PET-OMat-S (machine-learned potential) gives C14 Laves phase Fe2Nb (biaxial ε_∥ = +2%, (0001) plane) an energy relative to the unstrained cell of 6.711 meV/atom and a mean in-plane stress, positive in tension of 4.234 GPa. PET-OMAD-S (machine-learned potential) gives In2B2P3Sb (Cmm2, orthorhombic) a shear modulus (Hill average) of 18.89 GPa, a Young's modulus (Hill average) of 52.48 GPa, a Poisson's ratio (Hill average) of 0.389, a longitudinal speed of sound in a polycrystal of 4.536 km/s, a transverse speed of sound in a polycrystal of 1.932 km/s and an elastic Debye temperature of 243.2 K. PET-OMat-S (machine-learned potential) gives IrCoAl2 (Fm-3m) a longitudinal speed of sound in a polycrystal of 5.668 km/s, a transverse speed of sound in a polycrystal of 2.994 km/s and an elastic Debye temperature of 426.4 K. GGA-PBE gives AlMn2Nb (Fm-3m, cubic) a density of states within about 0.2 eV of the Fermi level of 0.761 states/eV per atom, a mean Fermi velocity of 2.279 10⁵ m/s, a spin polarisation near the Fermi level of -97.38 % and a largest spin moment on one atom of 1.177 μB. PW91 gives CuAl (R-3m, rhombohedral) (uniaxial strain ∥ [0001]: -1.2%) a lowest optical phonon at the zone centre (negative if imaginary) of 174.7 cm⁻¹. r²SCAN predicts that Li2W2O7 (P-1) (+2% biaxial strain in the (001) plane) has an energy relative to the unstrained cell of 3.510 meV/atom and a mean in-plane stress, positive in tension of 2.440 GPa. GGA-PBE predicts that antifluorite magnesium plumbide (+1.5% equibiaxial strain in (001), other strain components zero) (remark: without LO-TO splitting) has a top optical phonon of 189 cm-1. LDA predicts that AgAuMg2 (Fm-3m, cubic) (biaxial ε_∥ = -3%, (111) plane) has a lattice constant a of 6.357 Å, a density of 9.154 g/cm³, a mean distance to the nearest neighbour of 2.720 Å, a shortest distance from Mg to its first shell of neighbours of 2.720 Å, a longest distance from Mg to its first shell of neighbours of 2.849 Å and a strain normal to the (111) plane of 2.115 %. GGA-PBEsol gives ordered MnSb0.5As0.5 (P-6m2, hexagonal) a computed band gap of 0.00 eV. HSE06@PBE gives RbPb2PBr2 (P-6m2) (-2% biaxial strain in the (0001) plane) a computed smallest direct gap of 0.734 eV. SevenNet-l3i5 (machine-learned potential) gives Mo2Si5C7 (R3m) a volume of 11.2 Å³/atom. LDA gives BaSrZr2O6 (Amm2) (-1.5% biaxial strain in the (001) plane, other dimensions held) a mean distance to the nearest neighbour of 2.164 Å, a shortest distance from Zr to its first shell of neighbours of 2.012 Å and a longest distance from Zr to its first shell of neighbours of 2.079 Å. PBE+D3(BJ) predicts that SnHfS2Se2 (P2/m, monoclinic) (biaxial ε_∥ = -1.5%, (100) plane) (remark: without LO-TO splitting) has a top optical phonon of 313 cm-1. PET-OMat-S (machine-learned potential) predicts that CdSnGe2P4 (Cm, monoclinic) has a volume of 23.4 Å³/atom. LDA gives ReNbS4 (P-6m2, hexagonal) (remark: doubtful: it includes the strain energy of another functional's geometry) an energy of formation of -0.88 eV/atom. RPBE predicts that rock-salt GeSe (Fm-3m) has a volume of 24.1 Å³/atom. In the lab, GeSe (Pnma) shows a volume of 22.91 Å³/atom (diffraction). GGA-PBE gives HfTiO4 (P-4m2) a volume of 10.7 Å³/atom. r²SCAN+D3(BJ) gives AlBNAs (P-6m2, hexagonal) (external pressure of 0.5 GPa) a lattice constant a of 3.230 Å, a lattice constant c of 7.455 Å, a density of 3.124 g/cm³, a mean distance to the nearest neighbour of 1.865 Å and a mean distance from the Al site to its 3 nearest neighbours of 1.865 Å. PET-MAD-S 1.6 (machine-learned potential) predicts that ScBi2Ag3Se6 (P-3m1, trigonal) has an energy of formation of -0.63 eV/atom. GFN1-xTB (tight binding) predicts that 3C-silicon carbide (biaxial ε_∥ = +2%, (111) plane) has a volume of 11.6 Å³/atom. As measured, unstrained SiC (F-43m) has a volume of 10.35 Å³/atom (diffraction). PET-OMat-S (machine-learned potential) gives 3C-gallium phosphide a shear modulus (Hill average) of 49.76 GPa, a Young's modulus (Hill average) of 122.3 GPa, an elastic constant C11 of 122.1 GPa, an elastic constant C12 of 51.54 GPa, an elastic constant C44 of 62.67 GPa and a Poisson's ratio (Hill average) of 0.229. Experiment gives GaP (F-43m) a shear modulus of 56.5 GPa, a Young's modulus of 140 GPa, a C11 of 142 GPa (293 K), a C12 of 62 GPa (cubic), a C44 of 70.5 GPa (single crystal, 298 K) and a Poisson's ratio of 0.31 (single crystal). GW (G0W0 from PBE) predicts that ordered In0.5Ga0.5N (P-4m2, tetragonal) (uniaxial strain ∥ [001]: +3%) has a computed band gap of 0.78 eV. Experimentally, In0.5Ga0.5N (alloy, wurtzite, P63mc) has a band gap of 1.75 eV (film, 295 K, optical absorption). GGA-PBEsol predicts that VFe (Pm-3m) has an elastic Debye temperature of 420.9 K. GGA-PBEsol predicts that Pd4GeTi (P-6m2) has a density of states within about 0.2 eV of the Fermi level of 0.725 states/eV per atom. SevenNet-l3i5 (machine-learned potential) predicts that CdCrSTe (P3m1, trigonal) (remark: doubtful: it relaxed to a cell whose proportions differ from the given one's by over 8%) has a lowest optical phonon at the zone centre (negative if imaginary) of 58.19 cm⁻¹. GGA-PBE predicts that CdZn2CaO4 (Pm, monoclinic) (remark: doubtful) has a hole mass (harmonic mean over directions) of 1.832 m_e. SevenNet-0 (machine-learned potential) gives NbTaW2 (P4/mmm) a bulk modulus of 252 GPa. SevenNet-l3i5 (machine-learned potential) predicts that MgGe2HfO5 (P3m1) (remark: doubtful: it includes the strain energy of another functional's geometry) has an energy of formation of -1.94 eV/atom. r²SCAN gives Li2HgSiTe4 (I-42m) (remark: doubtful) a hole mass (harmonic mean over directions) of 0.366 m_e. PET-OMAD-S (machine-learned potential) gives GaAlScN3 (P3m1, trigonal) (remark: without LO-TO splitting) a top optical phonon of 703 cm-1. GGA-PBEsol gives zinc-blende ZnTe (biaxial ε_∥ = +1.6%, (001) plane) a volume of 28.3 Å³/atom. When unstrained ZnTe (F-43m) is measured, the volume is 28.22 Å³/atom (diffraction). LDA gives an isolated sheet of SnZrSe4 (ε_yy = +4.8%, other strain components zero, y in-plane and ⊥ shortest lattice vector) a work function of 6.00 eV.